Calculated properties

Formula  Space group  System  Functional  Remark  Result  experiment
Al$_3$Hg  P-6m2  -  PET-MAD-S 1.6 (machine-learned potential)  without LO-TO splitting  top zone-centre optical mode 312 cm-1  -
Hf$_2$O$_8$SiZr  C222  cell parameters taken from Hf$_2$ZrTiO$_8$  r2SCAN  doubtful  hole effective mass m$_h$* harmonically averaged over directions 3.741 mₑ  -
omega-phase titanium  -  -  MEAM (force field)  -  atomic volume 18 Å^3/atom  Ti (P63/mmc): volume 17.66 Å³/atom (diffraction)
CrGe$_2$K$_3$O$_7$  C2/c  -  PBE+U  -  net spin moment 0.0 μB/atom  -
Se$_4$TiZr  -  sheet, biaxial in-plane strain ε = +0.8%  PBE+SOC  -  density of states at the Fermi level 0.086 states/eV per atom  -
LiCH$_3$Se$_3$  Pna2$_1$  -  r2SCAN+D3(BJ)  -  atomic volume 21 Å^3/atom  -
Mg2CuGeO4  Cm  -  r2SCAN  doubtful: it includes the strain energy of another functional's geometry  formation enthalpy -1.9 eV per atom  -
AuTh$_2$  I4/mcm  -  r2SCAN+rVV10  -  atomic volume 27 Å^3/atom  volume 27.79 Å³/atom (diffraction)
HfO$_4$Zr  P-4m2  -1% (001) biaxial strain  PBE  -  strain along the (001) plane normal 0.442 %  -
Cl$_2$CuLi  P3m1  -  PBE  -  lowest optical phonon frequency at Γ (imaginary shown as negative) 55.06 cm-1; mean electronic dielectric constant ε$_∞$ 3.432  -
BiCrMoSb$_3$  Pm  -  PW91  -  density of states within about 0.2 eV of the Fermi energy 0.418 states/eV per atom; DOS spin polarization near E$_F$ -31.03 %; max. atomic spin moment m$_s$ 3.558 μ_B  -
GeSi$_2$  C2/m  -  Tersoff (force field)  -  atomic volume 21 Å^3/atom  -
Co$_2$MnNi  P4/mmm  -  PBEsol  -  calculated density 9.325 g/cm^3; mean NN distance 2.442 Å; unit cell dimension a 3.457 Å; lattice constant c 3.449 Å; mean Mn-site bond distance (CN = 12) 2.443 Å  -
LiNbS$_3$  R3c  +1.5% biaxial (0001) strain at constant perpendicular cell length  PBE  -  hole effective mass m$_h$* harmonically averaged over directions 0.833 mₑ; strain energy 2.456 meV/atom; average in-plane normal stress (+ tensile, − compressive) 1.587 GPa  -
GeHfIn$_2$O$_7$  Cm  +1.5% (001) biaxial strain  HSE06@PBE  -  theoretical bandgap 4.0 eV  -
Sc3Al2N5  I4/mmm  -  MACE-MPA-0 (machine-learned potential)  -  modulus of rigidity (Hill average) 143.2 GPa; modulus of elasticity (Hill average) 347.7 GPa; c$_{11}$ 400.0 GPa; c$_{12}$ 51.36 GPa; c$_{13}$ 132.8 GPa; c$_{33}$ 402.5 GPa  -
MgO$_5$Zn$_4$  I-4m2  -  rigid-ion Morse (force field)  -  c$_{44}$ 66.10 GPa; polycrystalline Poisson's ratio ν (Hill average) 0.385; polycrystalline longitudinal sound velocity 6.113 km/s; shear sound speed (polycrystalline) 2.647 km/s; Θ$_D$ (elastic) 391.7 K  -
lonsdaleite silicon  -  -  rSCAN  -  lowest optical phonon frequency at Γ (imaginary shown as negative) 110.8 cm-1  -
Ga$_3$GdOs  Pm-3m  -  PBE+U  -  net spin moment 0.5 μB/atom  -
Ge3Sn  Cm  -  PET-OMAD-S (machine-learned potential)  -  formation enthalpy 0.0 eV per atom  -
AgBiCoCu  P3m1  -  RPBE  -  net spin moment 0.2 μB/atom  -
AsGaInSb  Pmm2  -0.75% (010) biaxial strain  LDA  -  strain energy 1.105 meV/atom; average in-plane normal stress (+ tensile, − compressive) -0.860 GPa  -
InBPAs  R3m  -  PBEsol  -  modulus of rigidity (Hill average) 45.89 GPa; modulus of elasticity (Hill average) 116.2 GPa; c$_{11}$ 129.4 GPa; c$_{12}$ 48.27 GPa; c$_{13}$ 47.23 GPa; c$_{33}$ 216.7 GPa  -
BrCs$_4$N  P-43m  -  revPBE  -  theoretical bandgap 0.0 eV  -
SSb$_2$Te$_2$  R3m  -  MACE-MPA-0+D3(BJ) (machine-learned potential)  -  modulus of rigidity (Hill average) 19.17 GPa; modulus of elasticity (Hill average) 50.64 GPa; c$_{11}$ 75.59 GPa; c$_{12}$ 32.18 GPa; c$_{13}$ 37.23 GPa; c$_{33}$ 61.33 GPa  -
Li$_2$S$_3$ (lithium trisulfide)  Cmc2$_1$  -  PET-MAD-S 1.6 (machine-learned potential)  -  formation enthalpy -0.8 eV per atom  -
TiMoS4  P-6m2  -3% biaxial strain in the (0001) plane  LDA  doubtful  density of states within about 0.2 eV of the Fermi energy 0.172 states/eV per atom  -
GeRu$_4$Si$_3$  R3  -  GW (G0W0 from PBE)  -  theoretical minimum direct band gap 0.435 eV  -
HfNb$_2$O$_8$V  Cmmm  uniaxial ε_[001] = +1.6%, ε$_⊥$ = 0  PBEsol  -  DOS spin polarization near E$_F$ 65.61 %; max. atomic spin moment m$_s$ 1.515 μ_B; strain energy 3.170 meV/atom; uniaxial stress (tension positive) 5.835 GPa  -
cubic calcium manganite  -  -  PW91  not the ground state; doubtful: it includes the strain energy of another functional's geometry  relative energy vs. the P63/mmc polymorph 0.68 meV/atom  -
Cu$_2$Ni  Fm-3m  cell parameters taken from NiPt$_2$  r2SCAN  without LO-TO splitting  top zone-centre optical mode 188 cm-1  -
CdZnGa4O8  C2/m  -  SevenNet-0 (machine-learned potential)  -  lowest optical phonon frequency at Γ (imaginary shown as negative) 66.98 cm-1  -